* Hg2BaAs2 in I4/mmm, tetragonal: DFT (PBEsol) V/N 25.4 Å³/atom
* GaIn3Se3S in P3m1, trigonal, (0001) plane strained biaxially by +1%, remaining dimensions unchanged: PBE+D3(BJ) (remark: doubtful: the gap is so narrow that the bands may be inverted) CBM effective mass 0.07 m0
* CoPdOS in R3m, rhombohedral, uniaxial strain ε = -1.2% along [0001]: AM05 (remark: doubtful) DOS within ~0.2 eV of EF 0.407 states/eV per atom
* HInO2 in Pmn21, orthorhombic: GW (G0W0@PBE) theoretical E_gap 3.00 eV [measured: optical gap 3.7 eV (at an unstated temperature, by diffuse reflectance, on a powder)]
* GeSi7C8 in R3m: GFN1-xTB (tight binding) theoretical min. direct gap 2.869 eV
* RbCsTeI6 in F-43m, cubic, uniaxial strain ε = +1.5% along [001]: DFT (PBEsol) V/N 43.2 Å³/atom
* Ca2TiNbO6 in P4/mmm: rVV10 DOS within ~0.2 eV of EF 0.203 states/eV per atom
* InCu4Fe3 in Pmmm, orthorhombic: r2SCAN meta-GGA N(EF) 0.568 states/eV per atom, spin polarization near the Fermi level -48.49 %, highest spin magnetic moment among all atomic sites 2.876 Bohr magnetons
* Hf2SeSF4 in P4/mmm, tetragonal: rev-vdW-DF2 formation enthalpy -2.80 eV/atom
* Pd6ZrGe3Si3 in P-6m2, hexagonal: DFT (PBEsol) DOS within ~0.4 eV of EF 0.487 states/eV per atom
* TaHf in Cmmm, orthorhombic, lattice fixed to that of TiTa: DFT (PBE) N(EF) 1.548 states/eV per atom, average electron speed at the Fermi level 4.564 10⁵ m/s
* ZrSiO4 in P21/c, monoclinic: HSE06 hybrid DFT theoretical min. direct gap 4.401 eV
* GeSi7 in R3: GFN1-xTB (tight binding) DOS within ~0.2 eV of EF 0.114 states/eV per atom
* Ni3Cu3Sn2 in Pmm2, +0.5% biaxial strain in the (001) plane: DFT (PBE) theoretical E_gap 0.00 eV
* MnCuSb in I-4m2, tetragonal, uniaxial strain ε = +2% along [001]: rSCAN magnetic moment 0.00 μ_B/atom
* TaReS2Se2 in P-6m2: DFT-LDA DOS within ~0.2 eV of EF 0.741 states/eV per atom, highest spin magnetic moment among all atomic sites 0.000 Bohr magnetons
* Mo in Im-3m: DFT (PBEsol) K0 283 GPa [measured: bulk modulus 259.77 GPa (cubic, 298 K)]
* SnSi4 in C2, monoclinic: DFT (PBEsol) density ρ 3.421 g/cm3, mean nearest-neighbour distance 2.398 Å, cell length a 12.57 Å, b-axis lattice constant 5.648 Å, c-axis lattice parameter 8.894 Å, lattice parameter β (conventional cell) 134.8 deg
* ZrSe2 in P42/nmc, tetragonal: PBE+D3(BJ) formation enthalpy -1.10 eV/atom
* NaHNb2O6 in R3: SevenNet-0 (machine-learned potential) V/N 12.4 Å³/atom
* cubic perovskite SnPbO3 in Pm-3m, cubic, structure relaxed from Pmmm at 4 GPa: DFT (PBE) V/N 13.6 Å³/atom [measured: SnPbO3 (Fd-3m) at ambient pressure: volume 15.39 Å³/atom (diffraction)]
* TiNbSr2O6 in P4/mmm, tetragonal: MACE-MPA-0 (machine-learned potential) (remark: without LO-TO splitting) ω_max(Γ) 562 cm^-1
* Mg2Li in P63/mmc, hexagonal, uniaxial strain ε = -1% along [0001]: MEAM (force field) elastic strain energy 0.253 meV atom⁻¹, σ (uniaxial, tension positive) -0.365 GPa
* wurtzite MgO in P63mc, +1% biaxial strain in the (10-10) plane: GW (G0W0@PBE) theoretical min. direct gap 5.513 eV [measured: unstrained MgO (Fm-3m): band gap 7.8 eV (direct)]
* AlB3N4 in P3m1, trigonal, +1% equibiaxial strain in (11-20): DFT (PBE) V/N 7.2 Å³/atom
* NiCo2PdO4 in P2/m, monoclinic: DFT (PBE) (remark: doubtful) DOS within ~0.2 eV of EF 0.290 states/eV per atom
* cubic TiBaO3: optB86b-vdW formation enthalpy -3.36 eV/atom [measured: TiBaO3 (P4mm): formation enthalpy -3.4405 eV/atom (298 K)]
* Pb2SSe, 2D sheet: PET-OMat-S (machine-learned potential) (remark: without LO-TO splitting) ω_max(Γ) 236 cm^-1
* WTiGe in P-62m, hexagonal, +0.5% equibiaxial strain in (11-20): DFT (PBEsol) DOS within ~0.2 eV of EF 0.888 states/eV per atom, elastic strain energy 0.487 meV atom⁻¹, mean in-plane stress σ∥ (positive = tensile) 1.191 GPa
* cassiterite (SnO2), +2% equibiaxial strain in (001): DFT (PBE) elastic strain energy 7.355 meV atom⁻¹, mean in-plane stress σ∥ (positive = tensile) 4.808 GPa
* Sn4GePb7 in Cm, monoclinic: r2SCAN meta-GGA DOS within ~0.4 eV of EF 0.219 states/eV per atom
* Mg2SnGeO6 in R3: MACE-MPA-0 (machine-learned potential) (remark: without LO-TO splitting) ω_max(Γ) 633 cm^-1